{"compound": "hexagonal SnNi3Ge2", "space_group": "P6/mmm, no. 191", "method": "PET-OMat-S (machine-learned potential)", "remark": "without LO-TO splitting", "highest zone-center phonon [cm-1]": 290}
{"compound": "skippenite (Bi2Se2Te)", "system": "+0.75% (0001) biaxial strain", "method": "LDA", "volume [Å³/atom]": 29.2, "experiment": "unstrained Bi2Se2Te (R-3m): volume 29.43 Å³/atom (diffraction)"}
{"compound": "tetragonal ScTiInAl", "space_group": "I4/mmm, no. 139", "system": "in the ZrScInAl lattice", "method": "r2SCAN", "lowest optical phonon at the zone centre (negative if imaginary) [cm⁻¹]": 97.39}
{"compound": "tetragonal Cs3Ag2Br", "space_group": "P4/mmm, no. 123", "method": "HSE06", "formation energy [eV/atom]": -0.57}